We ran WC on double perovskite Ba2ZnOsO6 and found that its magnetization M is 0.20 μ_B/atom.
We ran HSE06@PBE on a nanosheet of AlIn4GaS6 (keeping the AlIn4GaSe6 lattice) (remark: doubtful) and found that its electron affinity is 4.72 eV.
When WMoS3Se (P3m1, #156) (at 1 GPa) is calculated with GW (G0W0 from LDA) (remark: doubtful), the calculated lowest direct band-gap energy E_dir is 2.071 eV.
We ran PBEsol on ZrNb2Mo3Co7 (R3m) and found that its magnetization M is 0.06 μ_B/atom.
When cubic SrF2 (Fm-3m) (+0.5% biaxial strain in the (110) plane) is calculated with HSEsol, the calculated band gap E_g is 8.95 eV.
When WMo6 (R-3, #148) (ε_biax = -3% in the (0001) plane) is calculated with PBEsol, the electronic DOS in a window of about ±0.2 eV centered on the Fermi energy is 0.597 states/eV per atom, the energy relative to the unstrained structure is 39.33 meV/atom and the half-trace of the in-plane stress tensor (compression negative) is -14.00 GPa.
When TaNb2VO10 (Pm, #6) (at 8 GPa) is calculated with PBEsol, the volume is 12.8 Å³/atom.
When Pt3NiSi4 (Pm, #6) (ε_biax = +2% in the (001) plane) is calculated with PBE, the electronic DOS in a window of about ±0.2 eV centered on the Fermi energy is 0.263 states/eV per atom, the energy relative to the unstrained structure is 9.030 meV/atom and the half-trace of the in-plane stress tensor (compression negative) is 4.846 GPa.
When HfWAlC (P-6m2, #187) is calculated with PBE (remark: doubtful: it includes the strain energy of another functional's geometry), the formation energy from the elements is -0.39 eV atom⁻¹.
When Nb2CSi (R-3m, #166) is calculated with PBE, the volume is 14.3 Å³/atom.
We ran HSE06 on InAlP2 (P-4m2) (-1% uniaxial strain along [110]) and found that its calculated band gap E_g is 2.24 eV. When Al0.5In0.5P (alloy, F-43m) is measured, the smallest direct gap is 2.69 eV (film, 5 K).
We ran PET-OMat-S (machine-learned potential) on BaCl2 (barium dichloride) (P-62m, #189) and found that its volume is 30.4 Å³/atom. Measurements on BaCl2 (Fm-3m) find a volume of 32.95 Å³/atom (diffraction).
When Hg2WO4 (mercury(I) tungstate) (C2/c, #15) is calculated with AM05, the calculated lowest direct band-gap energy E_dir is 1.799 eV.
We ran LDA on MgSe2O5 (magnesium diselenite) (C2/c, #15) and found that its electron effective mass is 1.67 m_e.
When a nanosheet of VReSe2S2 (uniaxial strain of -0.5% in the sheet plane, transverse to the shortest primitive vector) is calculated with PBE, the energy relative to the unstrained structure is 0.287 meV/atom and the uniaxial stress (tension positive) is -0.551 N/m.
When Fe4Co5Ni (P4/mmm) (+3% uniaxial strain along [100], other dimensions held) is calculated with r2SCAN, the electronic DOS in a window of about ±0.2 eV centered on the Fermi energy is 0.520 states/eV per atom, the spin polarisation near the Fermi level is -46.09 %, the maximum local spin moment is 3.028 μB, the energy relative to the unstrained structure is 8.435 meV/atom and the uniaxial stress (tension positive) is 7.753 GPa.